compound	space group	experiment	functional	result
erbium chloride	C2/m, no. 12	-	PBE0	unit-cell parameter a 6.874 angstrom; lattice constant b 11.906 angstrom; c lattice constant 7.269 angstrom; ∠(a, c) 107.82 deg
mullite-type Bi2Fe4O9	-	a = 7.94, b = 8.44, c = 6.01 Å (diffraction, on the paper's own axes)	vdW-DF3-opt2	unit-cell parameter a 7.903 angstrom; lattice constant b 8.478 angstrom; c lattice constant 6.033 angstrom